Computed values

MACE-MPA-0 (machine-learned potential) predicts that B3AlP2Sb2 in P3m1 (remark: doubtful: it relaxed to a cell whose proportions differ from the given one's by over 8%) has a C44 of 29.87 GPa, a Hill-averaged Poisson ratio of 0.338, a polycrystalline longitudinal sound velocity of 5.690 km s⁻¹, a polycrystalline shear wave velocity of 2.813 km s⁻¹ and a Debye temperature derived from elastic moduli of 369.2 K. PBEsol predicts that Sn6STe5 in P-3m1, #164 has a C44 of 50.60 GPa, a Hill-averaged Poisson ratio of 0.243, a polycrystalline longitudinal sound velocity of 3.726 km s⁻¹, a polycrystalline shear wave velocity of 2.172 km s⁻¹ and a Debye temperature derived from elastic moduli of 231.7 K. SevenNet-0 (machine-learned potential) predicts that VMo5Al2 in P-4m2, #115 has a C44 of 72.14 GPa, a Hill-averaged Poisson ratio of 0.338, a polycrystalline longitudinal sound velocity of 6.362 km s⁻¹, a polycrystalline shear wave velocity of 3.145 km s⁻¹ and a Debye temperature derived from elastic moduli of 424.4 K. PET-OMAD-S (machine-learned potential) gives In4PAsN2 in P-42m a C44 of 36.42 GPa, a Hill-averaged Poisson ratio of 0.311, an empirical-model Hv of 5.486 GPa, a polycrystalline longitudinal sound velocity of 4.709 km s⁻¹, a polycrystalline shear wave velocity of 2.466 km s⁻¹ and a Debye temperature derived from elastic moduli of 299.5 K. PBEsol gives TaMoC2 in P-6, #174 a C44 of 123.1 GPa, a Hill-averaged Poisson ratio of 0.309, a polycrystalline longitudinal sound velocity of 6.545 km s⁻¹, a polycrystalline shear wave velocity of 3.443 km s⁻¹ and a Debye temperature derived from elastic moduli of 510.9 K. SevenNet-0+D3(BJ) (machine-learned potential) gives CaAgSeCl in R-3m, #166 a C44 of 23.12 GPa and a Hill-averaged Poisson ratio of 0.330. PET-OMat-S (machine-learned potential) predicts that ZrRuAl in P-62m, #189 has a C44 of 71.67 GPa, a Hill-averaged Poisson ratio of 0.346, a polycrystalline longitudinal sound velocity of 5.524 km s⁻¹, a polycrystalline shear wave velocity of 2.683 km s⁻¹ and a Debye temperature derived from elastic moduli of 347.8 K. EAM (force field) predicts that Co2Ni3Ag in P4/mmm, #123 has a C44 of 70.41 GPa, a Hill-averaged Poisson ratio of 0.340, a polycrystalline longitudinal sound velocity of 4.750 km s⁻¹, a polycrystalline shear wave velocity of 2.337 km s⁻¹ and a Debye temperature derived from elastic moduli of 339.1 K. PET-MAD-S 1.6 (machine-learned potential) gives CsKLi2Se2 in P4mm, #99 a C44 of 8.79 GPa, a Hill-averaged Poisson ratio of 0.231, a polycrystalline longitudinal sound velocity of 3.079 km s⁻¹, a polycrystalline shear wave velocity of 1.822 km s⁻¹ and a Debye temperature derived from elastic moduli of 198.8 K. PET-MAD-S 1.6 (machine-learned potential) gives In3Al3P5Sb in P3m1, #156 a C44 of 30.37 GPa, a Hill-averaged Poisson ratio of 0.288, an empirical-model Hv of 4.989 GPa, a polycrystalline longitudinal sound velocity of 5.265 km s⁻¹, a polycrystalline shear wave velocity of 2.874 km s⁻¹ and a Debye temperature derived from elastic moduli of 329.5 K. MACE-MPA-0 (machine-learned potential) gives FeIr2Al3 in P4/mmm a C44 of 133.3 GPa, a Hill-averaged Poisson ratio of 0.270, a polycrystalline longitudinal sound velocity of 5.982 km s⁻¹, a polycrystalline shear wave velocity of 3.358 km s⁻¹ and a Debye temperature derived from elastic moduli of 473.6 K. MACE-MPA-0 (machine-learned potential) gives SrInN in P4/nmm, #129 a C44 of 34.71 GPa, a Hill-averaged Poisson ratio of 0.250, a polycrystalline longitudinal sound velocity of 4.050 km s⁻¹, a polycrystalline shear wave velocity of 2.340 km s⁻¹ and a Debye temperature derived from elastic moduli of 279.0 K. PET-OMat-S (machine-learned potential) predicts that Ca2SnTe3 in P-3m1, #164 has a C44 of 31.49 GPa, a Hill-averaged Poisson ratio of 0.244, a polycrystalline longitudinal sound velocity of 3.743 km s⁻¹, a polycrystalline shear wave velocity of 2.177 km s⁻¹ and a Debye temperature derived from elastic moduli of 223.9 K. MACE-MPA-0 (machine-learned potential) gives Hf2NbC3 in P-3m1 a C44 of 207.4 GPa, a Hill-averaged Poisson ratio of 0.229, a polycrystalline longitudinal sound velocity of 7.085 km s⁻¹, a polycrystalline shear wave velocity of 4.201 km s⁻¹ and a Debye temperature derived from elastic moduli of 602.6 K. PET-OMAD-S (machine-learned potential) gives CsKPdH2 in I4mm, #107 a C44 of 1.95 GPa, a Hill-averaged Poisson ratio of 0.324, a polycrystalline longitudinal sound velocity of 1.953 km s⁻¹, a polycrystalline shear wave velocity of 0.996 km s⁻¹ and a Debye temperature derived from elastic moduli of 115.9 K. LDA predicts that B2 ScZn in Pm-3m has a C44 of 76.28 GPa, a Hill-averaged Poisson ratio of 0.273, a polycrystalline longitudinal sound velocity of 5.439 km s⁻¹, a polycrystalline shear wave velocity of 3.038 km s⁻¹ and a Debye temperature derived from elastic moduli of 389.8 K. MACE-MPA-0 (machine-learned potential) gives LaAgZn2 in R3m, #160 a C44 of 25.19 GPa, a Hill-averaged Poisson ratio of 0.341, a polycrystalline longitudinal sound velocity of 3.497 km s⁻¹, a polycrystalline shear wave velocity of 1.718 km s⁻¹ and a Debye temperature derived from elastic moduli of 204.1 K. SevenNet-l3i5 (machine-learned potential) gives Ag2LaAs2 in P-3m1, #164 a C44 of 11.30 GPa, a Hill-averaged Poisson ratio of 0.371, a polycrystalline longitudinal sound velocity of 3.590 km s⁻¹, a polycrystalline shear wave velocity of 1.628 km s⁻¹ and a Debye temperature derived from elastic moduli of 189.4 K. SevenNet-0 (machine-learned potential) gives Ti2NiB2 in P4/mbm, #127 a C44 of 152.6 GPa, a Hill-averaged Poisson ratio of 0.323, a polycrystalline longitudinal sound velocity of 7.999 km s⁻¹, a polycrystalline shear wave velocity of 4.091 km s⁻¹ and a Debye temperature derived from elastic moduli of 624.3 K. PET-OMAD-S+D3(BJ) (machine-learned potential) gives LaAlSb2S6 in R3m, #160 a C44 of 15.04 GPa and a Hill-averaged Poisson ratio of 0.424. PET-OMat-S (machine-learned potential) predicts that LaPdSiN in P4/nmm, #129 has a C44 of 70.12 GPa, a Hill-averaged Poisson ratio of 0.316, a polycrystalline longitudinal sound velocity of 5.314 km s⁻¹, a polycrystalline shear wave velocity of 2.756 km s⁻¹ and a Debye temperature derived from elastic moduli of 357.9 K. PET-OMAD-S (machine-learned potential) predicts that ZrN in P63/mmc, #194 has a C44 of 138.3 GPa, a Hill-averaged Poisson ratio of 0.236, a polycrystalline longitudinal sound velocity of 7.488 km s⁻¹, a polycrystalline shear wave velocity of 4.401 km s⁻¹ and a Debye temperature derived from elastic moduli of 639.2 K. Measurements on ZrN (B1, Fm-3m) find a Debye temperature of 515 K (calorimetric, computed per mole of metal atoms, not per mole of all atoms, low-temperature specific heat). Measurements on ZrN (Fm-3m) find a Poisson's ratio of 0.22 (sound velocity). MACE-MPA-0+D3(BJ) (machine-learned potential) predicts that InGa5Sb6 in P3m1, #156 has a C44 of 21.00 GPa, a Hill-averaged Poisson ratio of 0.299, an empirical-model Hv of 3.693 GPa, a polycrystalline longitudinal sound velocity of 3.911 km s⁻¹, a polycrystalline shear wave velocity of 2.094 km s⁻¹ and a Debye temperature derived from elastic moduli of 225.0 K. PET-OMAD-S (machine-learned potential) predicts that Mg3PtSi3Ge2 in P-62m, #189 has a C44 of 15.94 GPa, a Hill-averaged Poisson ratio of 0.405, a polycrystalline longitudinal sound velocity of 4.355 km s⁻¹, a polycrystalline shear wave velocity of 1.738 km s⁻¹ and a Debye temperature derived from elastic moduli of 228.2 K.